First-principles data

NbO10Ta3 (Pm) (-2.4% (001) biaxial strain) was studied in GGA-PBEsol, where its d_max from O to its first coordination shell equals 2.220 Å.
Ge2BiGaTe5 (P3m1) was studied in r²SCAN (remark: doubtful: it includes the strain energy of another functional's geometry), where its E_f equals -0.10 eV per atom.
CdMnTe2 (P3m1) (at p = 1.5 GPa) was studied in GGA-PBEsol, where its lattice parameter along the a axis equals 4.467 Å, its unit-cell parameter c equals 7.234 Å, its ρ_calc equals 5.613 g/cm3, its average nearest-neighbor distance equals 2.697 Å and its minimum Cd–neighbor distance d_min equals 2.779 Å.
Within revTPSS, Li8ZrO6 (R-3) (remark: doubtful: it includes the strain energy of another functional's geometry) is found to have an E_f of -2.25 eV per atom. In the lab, it shows a formation enthalpy of -3564.8 kJ/mol (298 K).
AgBr3Cu2 (I-4m2) was studied in GGA-PBEsol, where its directional harmonic mean hole mass ⟨1/mh*⟩⁻¹ equals 0.317 m₀.
Within GGA-PBE, MgCo6Ge6 (P6/mmm) (remark: doubtful: it includes the strain energy of another functional's geometry) is found to have an E_f of -0.11 eV per atom.
Within SevenNet-l3i5 (machine-learned potential), HfSe4Zr (P21/m) (uniaxial strain ε = -3% along [100]) is found to have an energy relative to the unstrained structure of 4.064 meV atom⁻¹ and an axial stress under uniaxial loading (tensile positive) of -1.830 GPa.
hcp technetium (P63/mmc) was studied in GGA-PBEsol, where its average DOS within approximately ±0.2 eV of the Fermi level equals 1.083 states/eV per atom, its average band velocity magnitude at EF equals 5.019 10⁵ m/s and its m.p. equals 2500 K. In experiments on it, the melting point is 2150 °C.
Ga2MnRu (P4/mmm) was studied in GGA-PBE (remark: doubtful: it includes the strain energy of another functional's geometry), where its E_f equals -0.17 eV per atom.
CuGaSSe (Aem2) was studied in PET-OMAD-S (machine-learned potential), where its speed of sound (shear waves, polycrystal) equals 2.382 km/s and its Debye temperature from elastic constants equals 293.2 K.
Within MACE-MPA-0 (machine-learned potential), cubic lanthanum aluminate (Pm-3m) is found to have a lowest Γ-point phonon frequency excluding acoustic modes (imaginary reported as negative) of 125.5 cm-1.
Within GGA-PBE, CdZnSeTe (P3m1) (+1.5% biaxial strain in the (10-10) plane) is found to have a unit-cell parameter c of 7.257 Å, a ρ_calc of 5.327 g/cm3, an average nearest-neighbor distance of 2.594 Å, a smallest first-neighbour distance of tellurium of 2.674 Å, a d_max from Te to its first coordination shell of 2.877 Å and an out-of-plane strain normal to (10-10) of -1.262 %.
Within HSE06@PBE, CsCl-type rubidium chloride (uniaxial strain ε = +2.4% along [110]) is found to have a computed minimum direct band gap of 6.450 eV. When unstrained RbCl (rocksalt, Fm-3m) is measured, the band gap is 8.2 eV (80 K, direct, Γ15(3/2)-Γ1 interband threshold, optical absorption).
GaAlPBi (Pm) was studied in GGA-PBE, where its computed E_gap equals 0.00 eV.
Within GGA-PBEsol, Ba3NAs (Pm-3m) (+0.5% uniaxial strain along [111]) (remark: doubtful: two programs disagree under PBEsol) is found to have a volume of 30.6 Å³ per atom.
Within GGA-PBE, GaAl3O6 (R-3) (R-3 order with 50% unlike pairs) is found to have a ρ_calc of 4.508 g/cm3, an average nearest-neighbor distance of 1.883 Å, a lattice parameter along the a axis of 4.872 Å and a unit-cell parameter c of 26.52 Å.
Within rev-vdW-DF2, Cr2FeTe4 (Fd-3m) is found to have an average DOS within approximately ±0.4 eV of the Fermi level of 0.654 states/eV per atom, a spin polarisation of the electronic states near the Fermi level of 69.48 % and a max. atomic spin moment ms of 2.982 μB.
dhcp aluminum (P63/mmc) (at p = 6 GPa) was studied in r²SCAN, where its lattice parameter along the a axis equals 2.772 Å, its unit-cell parameter c equals 9.029 Å, its ρ_calc equals 2.982 g/cm3, its average nearest-neighbor distance equals 2.767 Å, its smallest first-neighbour distance of aluminum equals 2.767 Å and its d_max from Al to its first coordination shell equals 2.772 Å. Experiment gives Al (Fm-3m) at ambient pressure a density of 2698 kg/m³ (293 K).
Within r²SCAN, AuZn (Pm-3m) (with the lattice vectors of CuZn) is found to have an average DOS within approximately ±0.2 eV of the Fermi level of 0.194 states/eV per atom, an average band velocity magnitude at EF of 16.57 10⁵ m/s, a VRH shear modulus G of 77.13 GPa, a modulus of elasticity (Hill average) of 217.2 GPa, a stiffness matrix element C11 of 427.9 GPa and a stiffness matrix element C12 of 374.8 GPa.
Within GGA-PBEsol, C4HfSi3 (P3m1) is found to have a computed E_gap of 1.12 eV.
SnS (tin monosulfide) (P63mc) was studied in GGA-PBEsol, where its volume equals 29.5 Å³ per atom. Experiment gives SnS (Pnma) a volume of 24.31 Å³/atom (diffraction).
Within DFT-LDA, LaAgO2 (P63/mmc) (at 10 GPa) is found to have a volume of 17.3 Å³ per atom.
GeBiGaS4 (I-4m2) (at 1.5 GPa) was studied in GGA-PBE, where its lattice parameter along the a axis equals 5.431 Å, its unit-cell parameter c equals 10.36 Å, its ρ_calc equals 5.212 g/cm3, its average nearest-neighbor distance equals 2.573 Å, its d_max from S to its first coordination shell equals 2.726 Å and its volume strain εV equals -2.769 %.
Within PET-OMAD-S (machine-learned potential), Au2Pb (Fd-3m) (-0.8% biaxial strain in the (001) plane) (remark: without LO-TO splitting) is found to have a maximum zone-center phonon frequency (no LO-TO splitting) of 178 cm-1.